Computed values

Compound & Space group & System & observed & Functional & Remark & Result \\
\hline
MnWO4 & P-1 & on the lattice of CuWO4 & - & r2SCAN & - & lowest optical phonon at the zone centre (negative if imaginary) 86.32 cm⁻¹ \\
MgCdZn3S5 & R3m, #160 & under biaxial strain of +1% in the (0001) plane & - & r2SCAN & - & lattice constant a 3.943 Å; lattice constant c 48.00 Å; density 3.800 g/cm³; mean distance to the nearest neighbour 2.376 Å; shortest distance from Zn to its first shell of neighbours 2.333 Å; longest distance from Zn to its first shell of neighbours 2.388 Å \\
MnBi2 & Pnnm, #58 & - & - & PBEsol & not the ground state & magnetic moment 0.92 μB per atom \\
BeHg4Se5 & I-4 & -2% biaxial strain in the (001) plane & - & vdW-DF2 & - & volume 29.6 Å³ per atom \\
SnGe2Si2 & Imm2, #44 & - & - & AM05+SOC & - & density of states within about 0.2 eV of the Fermi level 0.027 states/eV per atom \\
beta-SrBr2 & Fm-3m, #225 & - & - & BEEF-vdW & without LO-TO splitting & highest zone-center phonon 108 cm⁻¹ \\
V6PtIn & Pm-3, #200 & - & - & MS-PBEl & - & volume 14.3 Å³ per atom \\
MgHgS2 & P-4m2, #115 & -3% uniaxial deformation along [100], cell otherwise fixed & - & HSE06 & - & calculated smallest direct gap 1.980 eV \\
Ba3Hf2PbO9 & P-3m1, #164 & - & - & r2SCAN & doubtful & hole mass (harmonic mean over directions) 1.257 m_e \\
Sr2TaNbO7 & Cm, #8 & - & - & r2SCAN & without LO-TO splitting & highest zone-center phonon 879 cm⁻¹ \\
zinc blende MgSe & - & - & MgSe (Fm-3m): bulk modulus 62.8 GPa (powder, energy-dispersive X-ray diffraction under pressure) & LDA & - & bulk modulus 51 GPa \\
AlB3N3As & Cm, #8 & - & - & PET-OMat-S (machine-learned potential) & - & volume 10.6 Å³ per atom \\
Zn4SSe2Te & I-42m, #121 & [001] axis strained uniaxially by -2% & - & r2SCAN & - & lattice constant a 5.753 Å; lattice constant c 11.17 Å; density 5.203 g/cm³; mean distance to the nearest neighbour 2.408 Å; shortest distance from Te to its first shell of neighbours 2.609 Å; longest distance from Te to its first shell of neighbours 2.609 Å \\
BaLaTe2 & R-3m, #166 & under biaxial strain of -1% in the (0001) plane & - & HSE06 & - & lowest optical phonon at the zone centre (negative if imaginary) 83.43 cm⁻¹ \\
CsMgCuSe2 & Cmme, #67 & - & - & MACE-MPA-0 (machine-learned potential) & - & formation energy -0.96 eV per atom \\
Ga3AlBAs5 & R3m, #160 & - & - & HSE06 & - & calculated smallest direct gap 0.776 eV \\
Co4ZrTaSi4 & Cmmm, #65 & under biaxial strain of +1.6% in the (001) plane & - & r2SCAN+SOC & - & density of states within about 0.2 eV of the Fermi level 0.421 states/eV per atom; energy relative to the unstrained cell 9.290 meV/atom; mean in-plane stress, positive in tension 7.045 GPa \\
MnPtAg & I4mm, #107 & - & - & MACE-MPA-0 (machine-learned potential) & - & formation energy -0.11 eV per atom \\
ScInS2 & R3m & - & - & PBEsol & - & volume 21.5 Å³ per atom \\
ScTi4Cu & P4/mmm, #123 & - & - & PET-MAD-S 1.6 (machine-learned potential) & doubtful: it relaxed to a cell whose proportions differ from the given one's by over 8% & formation energy 0.01 eV per atom \\
TaVN2 & Cmc21, #36 & - & - & r2SCAN+SOC & - & formation energy -1.33 eV per atom \\
MgZnO2 & I41/amd & at 5 GPa & MgZnO2 (alloy, P63mc): band gap 4.5 eV (film) & TPSSh & - & calculated band gap 3.08 eV \\
CaYSn2 & Amm2 & - & - & PET-OMAD-S (machine-learned potential) & - & lowest optical phonon at the zone centre (negative if imaginary) 60.87 cm⁻¹ \\
PdGaAl & F-43m, #216 & - & - & vdW-DF3-opt2 & - & lowest optical phonon at the zone centre (negative if imaginary) 172.9 cm⁻¹ \\